| Formula | Symmetry | Case | Theory | Electron affinity χ [eV] | experimental value |
|---|---|---|---|---|---|
| InAs (indium arsenide) | - | (110)-oriented slab, ~9 Å thick, outermost As replaced by Sb | LDA | 4.11 | - |
| orthorhombic BiSeI (bismuth selenoiodide) | Pnma, No. 62 | (010) facet, 4.2 Å thick | GGA-PBEsol | 4.20 | BiSeI (Pnma): electron affinity = 4.1 eV (film, UPS ionisation energy minus the measured optical gap) |
| monoclinic Sn₃Te₂ | P2₁/m, No. 11 | (010) facet, 4.0 Å thick | GGA-PBEsol | 4.42 | - |
| AuRbS | - | (100)-oriented slab, ~10 Å thick, outermost Au replaced by Tl | MS2 | 4.38 | - |